Calculated properties

When RbNaZnTe₂ (Cmc2₁, No. 36) is calculated with hybrid DFT (HSE06), the computed smallest direct gap is 2.45 eV. We ran HSE06, of the electrons alone, at long wavelengths on zirconium nitride fluoride (ZrNF) (P2₁/c, No. 14) and found that its n_max − n_min is 0.601 and its optical index n is 2.266. We ran DFT (r2SCAN) on FeN (F-43m) and found that its volume is 11 Å³ per atom. Experimentally, it has a volume of 9.99 Å³/atom (diffraction). When Na3Cu4Se4 (P2/m) is calculated with r2SCAN+rVV10, the transport spin polarization (negative if minority spins dominate) is 0.0 %.